DFT results

Formula & Symmetry & System & measured & Functional & Remark & Result \\
\hline
InGaO$_{3}$ & R3c & - & - & PET-OMAD-S (machine-learned potential) & - & elastic modulus C$_{44}$ 64.61 GPa \\
FeCo$_{2}$PtNi$_{4}$ & P4mm & - & - & MACE-MPA-0 (machine-learned potential) & - & elastic modulus C$_{44}$ 126.0 GPa; Voigt-Reuss-Hill Poisson ratio ν$_{VRH}$ 0.298; aggregate compressional wave velocity V$_{P}$ 5.585 km/s; v$_{t}$ (polycrystal) 2.998 km/s; Debye temperature (elastic) 438.5 K \\
Mg$_{4}$MnO$_{5}$ & R$\bar{3}$m & - & - & rigid-ion Morse (force field) & - & elastic modulus C$_{44}$ 93.81 GPa \\
In$_{3}$GaSe$_{4}$ & P3m1 & - & - & PET-OMat-S+D3(BJ) (machine-learned potential) & - & elastic modulus C$_{44}$ 7.12 GPa \\
WMoCo6 & P-6m2 & - & - & MACE-MPA-0 (machine-learned potential) & - & elastic modulus C$_{44}$ 109.0 GPa \\
LiCuSi & P$\bar{6}$2m & - & - & SevenNet-0 (machine-learned potential) & - & elastic modulus C$_{44}$ 34.98 GPa; Voigt-Reuss-Hill Poisson ratio ν$_{VRH}$ 0.364; aggregate compressional wave velocity V$_{P}$ 5.407 km/s; v$_{t}$ (polycrystal) 2.501 km/s; Debye temperature (elastic) 349.3 K \\
InAlPSb & P$\bar{4}$m2 & - & - & SevenNet-l3i5 (machine-learned potential) & - & elastic modulus C$_{44}$ 28.51 GPa \\
yttrium orthotantalate & I$\bar{4}$m2 & - & - & MACE-MPA-0+D3(BJ) (machine-learned potential) & doubtful: the cell is unstable against strain in DFT & elastic modulus C$_{44}$ 18.86 GPa; Voigt-Reuss-Hill Poisson ratio ν$_{VRH}$ 0.396; aggregate compressional wave velocity V$_{P}$ 5.845 km/s; v$_{t}$ (polycrystal) 2.429 km/s; Debye temperature (elastic) 332.0 K \\
Ti$_{2}$CSi & R$\bar{3}$m & - & - & PET-MAD-S 1.6 (machine-learned potential) & - & elastic modulus C$_{44}$ 109.5 GPa; Voigt-Reuss-Hill Poisson ratio ν$_{VRH}$ 0.210; aggregate compressional wave velocity V$_{P}$ 8.117 km/s; v$_{t}$ (polycrystal) 4.919 km/s; Debye temperature (elastic) 687.6 K \\
SnGeSeTe & R3m & - & - & MACE-MPA-0 (machine-learned potential) & - & elastic modulus C$_{44}$ 15.94 GPa; Voigt-Reuss-Hill Poisson ratio ν$_{VRH}$ 0.294; aggregate compressional wave velocity V$_{P}$ 2.838 km/s; v$_{t}$ (polycrystal) 1.534 km/s; Debye temperature (elastic) 166.6 K \\
CsCl-type nickel monoaluminide & - & - & C44 112.1 GPa (single crystal), melting point 1682 °C (B2, DTA), Poisson's ratio 0.318 (ultrasonic pulse-echo) & r2SCAN & - & elastic modulus C$_{44}$ 135.4 GPa; melting temperature T$_{m}$ 2048 K; Voigt-Reuss-Hill Poisson ratio ν$_{VRH}$ 0.302; aggregate compressional wave velocity V$_{P}$ 6.992 km/s; v$_{t}$ (polycrystal) 3.724 km/s; Debye temperature (elastic) 545.3 K \\
Fe2PtNi9 & P4/mmm & - & - & EAM (force field) & - & elastic modulus C$_{44}$ 116.6 GPa \\
hexagonal-diamond germanium & P6$_{3}$/mmc & - & - & PET-OMat-S (machine-learned potential) & - & elastic modulus C$_{44}$ 34.42 GPa \\
NbMoN$_{2}$ & P$\bar{3}$m1 & - & - & PET-OMAD-S (machine-learned potential) & - & elastic modulus C$_{44}$ 200.5 GPa; Voigt-Reuss-Hill Poisson ratio ν$_{VRH}$ 0.304; aggregate compressional wave velocity V$_{P}$ 7.604 km/s; v$_{t}$ (polycrystal) 4.035 km/s; Debye temperature (elastic) 619.2 K \\
MgHgS$_{2}$ & P$\bar{4}$m2 & - & - & MACE-MPA-0 (machine-learned potential) & - & elastic modulus C$_{44}$ 26.41 GPa; Voigt-Reuss-Hill Poisson ratio ν$_{VRH}$ 0.350; aggregate compressional wave velocity V$_{P}$ 3.949 km/s; v$_{t}$ (polycrystal) 1.899 km/s; Debye temperature (elastic) 217.1 K \\
MgCd$_{2}$Zn$_{3}$O$_{6}$ & R3 & - & - & SevenNet-l3i5 (machine-learned potential) & - & elastic modulus C$_{44}$ 27.64 GPa \\
ZrFeAuIn & P4mm & - & - & PET-OMat-S (machine-learned potential) & - & elastic modulus C$_{44}$ 31.31 GPa; Voigt-Reuss-Hill Poisson ratio ν$_{VRH}$ 0.349; aggregate compressional wave velocity V$_{P}$ 3.715 km/s; v$_{t}$ (polycrystal) 1.789 km/s; Debye temperature (elastic) 225.8 K \\
iridium & - & - & C44 270 GPa (0 K), Poisson's ratio 0.26, longitudinal speed of sound 5380 m/s (fcc, 293 K), transverse speed of sound 3042 m/s (polycrystal, 293 K), Debye temperature 420 K (calorimetric, fit of specific heat) & LDA & - & elastic modulus C$_{44}$ 293.4 GPa; Voigt-Reuss-Hill Poisson ratio ν$_{VRH}$ 0.246; aggregate compressional wave velocity V$_{P}$ 5.556 km/s; v$_{t}$ (polycrystal) 3.222 km/s; Debye temperature (elastic) 443.0 K \\
Al$_{2}$NP & R3m & - & - & PET-OMat-S+D3(BJ) (machine-learned potential) & - & elastic modulus C$_{44}$ 52.09 GPa \\
YScGaN$_{3}$ & P3m1 & - & - & PET-OMAD-S+D3(BJ) (machine-learned potential) & - & elastic modulus C$_{44}$ 84.59 GPa; Voigt-Reuss-Hill Poisson ratio ν$_{VRH}$ 0.303; aggregate compressional wave velocity V$_{P}$ 7.203 km/s; v$_{t}$ (polycrystal) 3.828 km/s; Debye temperature (elastic) 567.6 K \\
HfSnSi2O8 & I-4m2 & - & - & MACE-MPA-0 (machine-learned potential) & - & elastic modulus C$_{44}$ 85.27 GPa \\
Y3Sc3InN7 & R3m & - & - & PET-OMat-S (machine-learned potential) & - & elastic modulus C$_{44}$ 98.53 GPa; Voigt-Reuss-Hill Poisson ratio ν$_{VRH}$ 0.229; aggregate compressional wave velocity V$_{P}$ 7.506 km/s; v$_{t}$ (polycrystal) 4.448 km/s; Debye temperature (elastic) 622.3 K \\
Cr$_{3}$Co$_{3}$Bi$_{2}$ & P$\bar{6}$m2 & - & - & MACE-MPA-0 (machine-learned potential) & - & elastic modulus C$_{44}$ 26.73 GPa \\
Al$_{2}$PBi & R3m & at the lattice parameters of Al$_{2}$PSb & - & PET-OMat-S (machine-learned potential) & - & elastic modulus C$_{44}$ 23.18 GPa \\